Calculated properties

We ran HSE06+D3 on β-SO3 in P21/c and found that its calculated maximum gap around the Fermi energy is 7.829 eV and its calculated HOMO-LUMO energy gap ΔE_HL is 7.829 eV. We ran r2SCAN+D3(BJ) on a neutral Sb antisite on the P site (next to 4 In) in GaIn₄P₃Sb₂ in I-4m2 (30 atoms per supercell) and found that its calculated maximum gap around the Fermi energy is 0.375 eV and its calculated HOMO-LUMO energy gap ΔE_HL is 0.375 eV. When a Zn atom occupying an Al lattice site in AlInPSb in P3m1 (1-in-9 replacement) is calculated with r2SCAN, the calculated maximum gap around the Fermi energy is 0.334 eV and the calculated HOMO-LUMO energy gap ΔE_HL is 0.000 eV. We ran r2SCAN on a Sb atom occupying a Bi lattice site in BiCl₆Cu₂Tl in R-3 (1-in-4 replacement) and found that its calculated maximum gap around the Fermi energy is 2.127 eV and its calculated HOMO-LUMO energy gap ΔE_HL is 2.127 eV. We ran B1WC on an Ag atom occupying a K lattice site in F₆KRb₂Rh in Fm-3m (1-in-4 replacement) and found that its calculated maximum gap around the Fermi energy is 3.104 eV and its calculated HOMO-LUMO energy gap ΔE_HL is 3.104 eV. We ran optB88-vdW on an As atom occupying a Te lattice site (3-fold site) in rhombohedral Bi₂Te₃ (1-in-21 replacement) and found that its calculated maximum gap around the Fermi energy is 0.361 eV and its calculated HOMO-LUMO energy gap ΔE_HL is 0.000 eV. Experiment gives undoped Bi2Te3 (tetradymite-type, R-3m) a band gap of 0.13 eV (300 K). When an In atom occupying a Mg lattice site (site 1 of 3) in Mg₂O₃Zn in Cmmm (1-in-16 replacement) is calculated with r2SCAN+rVV10, the calculated maximum gap around the Fermi energy is 2.527 eV and the calculated HOMO-LUMO energy gap ΔE_HL is 0.000 eV. We ran N12 on Ge7SSe3Te3 in Cm and found that its calculated maximum gap around the Fermi energy is 0.473 eV and its calculated HOMO-LUMO energy gap ΔE_HL is 0.473 eV. We ran HSE06 on a C atom occupying a N lattice site (site 1 of 3) in Ga₆InN₇ in R3 (1-in-14 replacement) and found that its calculated maximum gap around the Fermi energy is 1.315 eV, its total magnetization of the cell is 1 μ_B and its max. atomic spin moment m_s is 0.285 μ_B. When a neutral missing O atom (next to 1 Cd, 3 Mg and 2 Zn) in CdMg₂O₄Zn in P4/mmm (32 atoms per supercell) is calculated with B1WC, the calculated maximum gap around the Fermi energy is 2.237 eV and the calculated HOMO-LUMO energy gap ΔE_HL is 2.237 eV. When a Hg atom occupying an In lattice site in InN₃Sc₂ in P2/m (1-in-4 replacement) is calculated with HSE06, the calculated maximum gap around the Fermi energy is 0.863 eV, the calculated HOMO-LUMO energy gap ΔE_HL is 0.000 eV, the total magnetization of the cell is 1 μ_B and the max. atomic spin moment m_s is 0.254 μ_B. We ran M06-2X on hexagonal β-CCuNS and found that its calculated maximum gap around the Fermi energy is 6.004 eV and its calculated HOMO-LUMO energy gap ΔE_HL is 6.004 eV. When CCuNS (P63mc) is measured, the band gap is 3.6 eV. When a neutral Sn antisite on the Pb site (site 1 of 4) in Cd₃Pb₄Se₈Sn in Pm (32 atoms per supercell) is calculated with HSE06, the calculated maximum gap around the Fermi energy is 0.731 eV and the calculated HOMO-LUMO energy gap ΔE_HL is 0.731 eV. We ran HSE06 on O₃Sn₂Zn in Pmmn and found that its calculated maximum gap around the Fermi energy is 1.434 eV and its calculated HOMO-LUMO energy gap ΔE_HL is 1.434 eV. When a Na atom occupying an In lattice site in orthorhombic InLaO₃ (1-in-8 replacement) is calculated with HSE06, the calculated maximum gap around the Fermi energy is 4.057 eV, the calculated HOMO-LUMO energy gap ΔE_HL is 0.190 eV, the total magnetization of the cell is 2 μ_B and the max. atomic spin moment m_s is 0.272 μ_B. When CuLiO₄Sr₂ in P4/mmm is calculated with mBJ (remark: doubtful), the calculated maximum gap around the Fermi energy is 1.617 eV. We ran HSE06 on MnS₄Sc₂ in C2/m and found that its calculated maximum gap around the Fermi energy is 2.207 eV, its calculated HOMO-LUMO energy gap ΔE_HL is 2.207 eV and its max. atomic spin moment m_s is 4.539 μ_B. Experimentally, MnS4Sc2 (cubic spinel, Fd-3m) has an ordered moment of 5.27 μB (single crystal, for Mn, 1.38 K, single-crystal neutron diffraction refinement). We ran GW (G₀W₀@r2SCAN) on As₂BaGeO₈ in C2/m and found that its calculated maximum gap around the Fermi energy is 6.015 eV and its calculated HOMO-LUMO energy gap ΔE_HL is 6.015 eV. When a Lu atom occupying a Ca lattice site in CaF₆Pt in R-3 (1-in-4 replacement) is calculated with WC, the calculated maximum gap around the Fermi energy is 1.597 eV and the calculated HOMO-LUMO energy gap ΔE_HL is 0.000 eV. We ran HSE06 on a N atom occupying an O lattice site (site 3 of 5) in CrMgO₄ in C2/m (1-in-32 replacement) and found that its calculated maximum gap around the Fermi energy is 2.401 eV, its calculated HOMO-LUMO energy gap ΔE_HL is 2.401 eV, its total magnetization of the cell is 1 μ_B and its max. atomic spin moment m_s is 0.602 μ_B. We ran HSE06 on Sn2Ge3Te5 in R3m and found that its calculated maximum gap around the Fermi energy is 0.632 eV and its calculated HOMO-LUMO energy gap ΔE_HL is 0.632 eV. When neutral interstitial Cs in AuBiCs₂ in Cmcm (32 atoms per supercell) is calculated with r2SCAN, the calculated maximum gap around the Fermi energy is 0.861 eV and the calculated HOMO-LUMO energy gap ΔE_HL is 0.000 eV. When an As atom occupying a Te lattice site (next to 4 Cd) in Cd₃Mg₃Se₄Te₂ in P3m1 (1-in-8 replacement) is calculated with HSE06 (remark: doubtful), the calculated maximum gap around the Fermi energy is 1.233 eV, the total magnetization of the cell is 0.000 μ_B and the max. atomic spin moment m_s is 0.000 μ_B. When Ag₂Ba₂Se₃ in P-1 is calculated with HSE06, the calculated maximum gap around the Fermi energy is 2.018 eV and the calculated HOMO-LUMO energy gap ΔE_HL is 2.018 eV.